First-principles data

BaV6O11 (barium vanadium oxide) (space group P63/mmc)
functional: BLYP
net spin moment: 0.6 Bohr magnetons per atom

layered perovskite Sr2RuO4 (space group I4/mmm)
functional: rVV10
remark: in its own antiferromagnetic order
net spin moment: 0.0 Bohr magnetons per atom

intermetallic GdNi (space group Cmcm)
functional: BLYP
remark: in its own antiferromagnetic order
net spin moment: 0.0 Bohr magnetons per atom
lab value: saturation moment per atom = 3.6 μB (orthorhombic CrB type, earlier magnetization measurement)

Eu2O2(SO4) (space group C2/c)
functional: vdW-DF-cx
net spin moment: 1.3 Bohr magnetons per atom

LuCo3B2 (lutetium cobalt boride) (space group P6/mmm)
functional: vdW-DF2
net spin moment: 0.0 Bohr magnetons per atom

CuAs2O4 (space group P42/mbc)
functional: r2SCAN+U
net spin moment: 0.1 Bohr magnetons per atom
lab value: net moment = 0.15 μB/atom (at 1.85 K, by SQUID magnetometry, on randomly oriented crystals)

KEuSiS4 (space group P21)
functional: DFT (r2SCAN)
net spin moment: 0.9 Bohr magnetons per atom

Li3NiCoMnO6 (space group C2)
functional: optB86b-vdW
net spin moment: 0.1 Bohr magnetons per atom

La3Se4 (lanthanum selenide) (space group I-43d)
functional: BLYP
net spin moment: 0.0 Bohr magnetons per atom

rock salt NbC (space group Fm-3m)
functional: LAK
net spin moment: 0.0 Bohr magnetons per atom

intermetallic HoIr (space group Pm-3m)
functional: hybrid DFT (HSE06)
remark: in its own antiferromagnetic order; 4f moments left out
net spin moment: 0.0 Bohr magnetons per atom

rock salt CeN
functional: SCAN
net spin moment: 0.3 Bohr magnetons per atom

FeSO4 (space group Pnma)
functional: r2SCAN0
remark: in its own antiferromagnetic order
net spin moment: 0.0 Bohr magnetons per atom

A15 Nb3Ir
functional: rVV10
net spin moment: 0.0 Bohr magnetons per atom

tugarinovite (MoO2)
functional: MS2
net spin moment: 0.0 Bohr magnetons per atom

C15 ZrCr2
functional: SCAN
remark: in its own antiferromagnetic order
net spin moment: 0.0 Bohr magnetons per atom